Simulation summary

Ba3Au4Ga2 in C2/m was studied in r2SCAN, where its V<sub>zz</sub>(Ga) equals 8.80 ×10²¹ V/m², its electric field gradient asymmetry η at the gallium nucleus equals 0.12, its magnitude of C<sub>Q</sub>(Ga) equals 36.4 MHz and its highest NQR transition frequency for Ga equals 18.2 MHz.

Within r2SCAN, Mg<sub>3</sub>Ni<sub>4</sub>Sn<sub>2</sub> in P-3m1, No. 164 is found to have a density of states at the Fermi level of 0.42 per eV per atom.

Within r2SCAN, Ni<sub>8</sub>Zn<sub>36</sub>Ga<sub>5</sub> in P-43m, No. 215 is found to have a density of states at the Fermi level of 0.11 per eV per atom.

When CsI (Pm-3m) is measured, the volume is 47.62 Å³/atom (diffraction). Within r²SCAN+rVV10, CsI in Fm-3m, No. 225 is found to have an average volume per atom of 56.5 Å^3/atom.

V<sub>4</sub>O<sub>3</sub>F<sub>9</sub> in P1, No. 1 was studied in HSE06, where its theoretical E<sub>g</sub>^dir equals 2.72 eV.

Within r2SCAN, SrMgZnGa<sub>2</sub> in I-4m2, No. 119 is found to have a V<sub>zz</sub>(Ga) of -1.30 ×10²¹ V/m², an electric field gradient asymmetry η at the gallium nucleus of 0.67, a magnitude of C<sub>Q</sub>(Ga) of 5.38 MHz and a highest NQR transition frequency for Ga of 2.88 MHz.

Within r2SCAN, Ti<sub>3</sub>Pd<sub>4</sub> in R-3, No. 148 is found to have an abs. cross section per particle volume (small sphere in water, 400–700 nm) of 13 μm²/μm³ and an abs. cross section per particle volume (small sphere in water, 700–1350 nm) of 5.5 μm²/μm³.

Within r2SCAN, Hf<sub>9</sub>W<sub>4</sub>Co in P6<sub>3</sub>/mmc, No. 194 is found to have a density of states at the Fermi level of 0.93 per eV per atom.

CsLiPaSe<sub>3</sub> in Cmcm, No. 63 was studied in r²SCAN+rVV10, where its average QTAIM atomic volume of Cs equals 38.0 Å^3, its average QTAIM atomic volume of Li equals 3.6 Å^3, its average QTAIM atomic volume of Pa equals 21.6 Å^3 and its average QTAIM atomic volume of Se equals 39.5 Å^3.

DyErO<sub>2</sub>Te in P2<sub>1</sub>/m, No. 11 was studied in r2SCAN, where its hole effective mass along the b axis equals 0.21 m0, its m<sub>h</sub>* (7° from c*) equals 1.9 m0 and its effective hole mass along a direction 7° from the a axis equals 10 m0.

Within r2SCAN, ordered Cs<sub>0.5</sub>Rb<sub>0.5</sub>VO<sub>3</sub> in C2/c, No. 15 is found to have a r2SCAN-calculated gap in the absence of spin-orbit effects of 3.29 eV.

Within r²SCAN+rVV10 shifted to the HSE06 gap, C<sub>2</sub>H<sub>2</sub>N<sub>4</sub>O<sub>3</sub> in P2<sub>1</sub>/c, No. 14 is found to have a refractive index at 589 nm nearly normal to the ab plane of 1.73, a refractive index at 589 nm in a direction 4° from the a axis of 1.98 and a b-axis refractive index at 589 nm of 2.00.

PbFe<sub>2</sub>(P<sub>2</sub>O<sub>7</sub>)<sub>2</sub> in P-1, No. 2 was studied in r²SCAN+U, where its Curie temperature (Tc) equals 31 K, its molecular-field ordering temperature equals 47 K, its θ<sub>CW</sub> equals -60 K and its energy width of the spin-wave spectrum equals 5.5 meV.

Ag2CuAlF6 in C2/m was studied in r²SCAN shifted to the HSE06 gap, where its optical absorption edge at 1 μm⁻¹ (direct transitions only) equals 3.19 eV, its theoretical absorption edge offset above E<sub>g</sub> equals 0.16 eV, its optical absorption edge at 10 μm⁻¹ (direct transitions only) equals 3.54 eV, its α<sub>dir</sub>(589 nm) equals 0.00 per μm and its ideal solar cell efficiency for a 0.5 μm thick absorber with direct absorption only equals 2.8 %.

Ba<sub>2</sub>CeThN<sub>4</sub> in P2/m, No. 10 was studied in r2SCAN, where its average volume per atom equals 19.3 Å^3/atom.

Within r2SCAN, La3NiGaS7 in P63 is found to have an average volume per atom of 22.7 Å^3/atom.

CaCdGe in P-62m, No. 189 was studied in r2SCAN (remark: metallic, and in good metals electrons carry most of the heat), where its Pugh ratio (K/G) equals 1.35, its longitudinal sound velocity v<sub>L</sub> equals 4.53 km s⁻¹, its shear-wave speed c<sub>s</sub> equals 2.77 km s⁻¹, its average sound velocity equals 3.05 km s⁻¹, its T<sub>Debye</sub> equals 320 K and its minimum phonon thermal conductivity equals 0.69 W m-1 K-1.

Li<sub>2</sub>Cd<sub>2</sub>O<sub>3</sub> in C2/m, No. 12 was studied in r2SCAN, where its average QTAIM atomic volume of Li equals 2.9 Å^3, its average QTAIM atomic volume of Cd equals 15.9 Å^3 and its average QTAIM atomic volume of O equals 15.0 Å^3.

V(SO<sub>4</sub>)<sub>2</sub>Cl in C2/m, No. 12 was studied in r²SCAN+rVV10, where its formation energy equals -1.46 eV/atom.

Within r2SCAN, MnFePd14 in P4/mmm is found to have a total magnetic moment per atom of 0.78 μB per atom.

Ca<sub>6</sub>In<sub>2</sub>NF in Fm-3m, No. 225 was studied in r2SCAN, where its average QTAIM atomic volume of Ca equals 15.5 Å^3, its average QTAIM atomic volume of In equals 56.8 Å^3, its average QTAIM atomic volume of N equals 19.0 Å^3 and its average QTAIM atomic volume of F equals 15.5 Å^3.

Within r2SCAN, K2CdTl3 in Cm is found to have a V<sub>zz</sub>(Cd) of 4.84 ×10²¹ V/m² and an electric field gradient asymmetry η at the cadmium nucleus of 0.01.

Within HSE06, AgV<sub>2</sub>AsO<sub>8</sub> in P-3m1, No. 164 is found to have a theoretical E<sub>g</sub>^dir of 3.47 eV and a theoretical band gap with SOC of 3.39 eV.

Within r2SCAN, HfNi<sub>12</sub>Zn<sub>3</sub> in P4/mmm, No. 123 is found to have a NN Ni–Ni separation of 2.48 Å, a nearest-neighbour Ni–Zn distance of 2.48 Å and a nearest-neighbour Hf–Ni distance of 2.55 Å.

Sr<sub>8</sub>ZnSn<sub>2</sub> in C2/m, No. 12 was studied in r2SCAN, where its density of states at the Fermi energy including spin-orbit interaction equals 0.37 per eV per atom.

Within r2SCAN, BaZnF<sub>6</sub> in R-3m, No. 166 is found to have an energy above the hull (EAH) of 75 meV atom⁻¹, a crystal binding energy relative to isolated atoms of 3.61 eV/atom and a density ρ of 4.68 g/cm³.

RbTlCoBr<sub>4</sub> in P2<sub>1</sub>/m, No. 11 was studied in r²SCAN+U+rVV10 shifted to the HSE06 gap, where its static refractive index n(0) equals 1.87, its electronic dielectric constant equals 3.51, its refractive index at a wavelength of 589 nm equals 1.92, its birefringence in the long-wavelength limit equals 0.036, its Δn at 589 nm equals 0.039 and its V-number equals 24.

Within r²SCAN+rVV10, Bi<sub>2</sub>CuInSe<sub>5</sub> in Cmc2<sub>1</sub>, No. 36 is found to have a V<sub>zz</sub>(Cu) of -1.64 ×10²¹ V/m², an electric field gradient asymmetry η at the copper nucleus of 0.95, a magnitude of C<sub>Q</sub>(Cu) of 8.71 MHz, a highest NQR transition frequency for Cu of 4.97 MHz, a V<sub>zz</sub>(In) of 9.50 ×10²¹ V/m² and an electric field gradient asymmetry η at the indium nucleus of 0.30.

Zr3NiPt2Zn3 in P-62m was studied in r2SCAN, where its spectral reflectance R(λ) at 450 nm equals 54 %, its spectral reflectance R(λ) at 550 nm equals 59 %, its spectral reflectance R(λ) at 633 nm equals 60 % and its spectral reflectance R(λ) at 650 nm equals 60 %.

NaMgCrF<sub>6</sub> in P-31c, No. 163 was studied in r²SCAN+U, where its mean combined spin moment of each Cr atom and the polarization it induces equals 3 Bohr magnetons.

Within r2SCAN, Ba<sub>2</sub>ScF<sub>8</sub> in C2/m, No. 12 is found to have an electron effective mass along the c axis of 2.1 m0 and a m<sub>e</sub>* along b of 32 m0.

Within r2SCAN, La2ZrIr4Ga3 in P-4m2 is found to have a magnitude of C<sub>Q</sub>(Zr) of 15.1 MHz and a highest NQR transition frequency for Zr of 4.54 MHz.